2H-TaSe2 [P63/mmc] (+1.6% uniaxial strain along [1-100]) was studied in rev-vdW-DF2, where its volume equals 23 Å³/atom. When unstrained TaSe2 (P63/mmc) is measured, the volume is 21.58 Å³/atom (diffraction).
ordered BCl1.5I1.5 [P-6, No. 174] (external pressure of 1 GPa) was studied in LDA (remark: without LO-TO splitting), where its highest zone-center phonon equals 929 cm-1.
Within GGA-PBEsol, infinite-layer SrCuO2 is found to have a formation energy of -1.8 eV/atom.
BeZn2S3 [Imm2, No. 44] was studied in HSE06, where its computed smallest direct gap equals 4.267 eV.
Sn2PtTe6 [P-3m1] was studied in rVV10, where its formation energy equals -0.2 eV/atom.
Within r²SCAN, Co2Ni3Ru3 [Immm, No. 71] is found to have a magnetic moment of 0.7 μB/atom.
Within GGA-PBEsol, ZnSe [R3m, No. 160] is found to have a volume of 22 Å³/atom. Experimentally, ZnSe (F-43m) has a volume of 22.55 Å³/atom (diffraction).
CGeSi4 [P3m1, No. 156] was studied in r²SCAN (remark: without LO-TO splitting), where its highest zone-center phonon equals 745 cm-1.
Within r²SCAN, K2SnSTe2 [P3m1, No. 156] is found to have a formation energy of -0.7 eV/atom.
Within r²SCAN, CaCuGe [P6_3/mmc, No. 194] (remark: doubtful: it relaxed to a cell whose proportions differ from the given one's by over 8%) is found to have a density of states within about 0.2 eV of the Fermi level of 0.775 states/eV per atom, a Drude plasma energy (mean over directions) of 5.091 eV, a Drude plasma energy (in the basal plane) of 6.009 eV, a Drude plasma energy (along c) of 2.353 eV, a resistivity times mean free path, ρλ (mean over directions) of 10.99 10⁻¹⁶ Ω m² and a resistivity times mean free path, ρλ (in the basal plane) of 8.913 10⁻¹⁶ Ω m².
MgO [F-43m] was studied in HSE06, where its computed smallest direct gap equals 5.263 eV. Experiment gives MgO (Fm-3m) a band gap of 7.8 eV.
Within GGA-PBEsol, InGa3P4 [P3m1] is found to have a volume of 21 Å³/atom.
Within r²SCAN, KRbCdZn2Se4 [Cm, No. 8] (remark: without LO-TO splitting) is found to have a highest zone-center phonon of 231 cm-1.
Within GGA-PBEsol, BaLaNi2Ru2Ge4 [C222, No. 21] is found to have a density of states within about 0.2 eV of the Fermi level of 0.614 states/eV per atom, a shear modulus (Hill average) of 52.90 GPa, a Young's modulus (Hill average) of 133.6 GPa, a Poisson's ratio (Hill average) of 0.263, a longitudinal speed of sound in a polycrystal of 4.546 km/s and a transverse speed of sound in a polycrystal of 2.578 km/s.
Within HSE06, ordered PbBrI0.75Cl0.25 [Cm, No. 8] is found to have a computed band gap of 3.2 eV.
Within WC, PdNi2ZnCd2 [I4mm] is found to have a density of states within about 0.4 eV of the Fermi level of 0.417 states/eV per atom.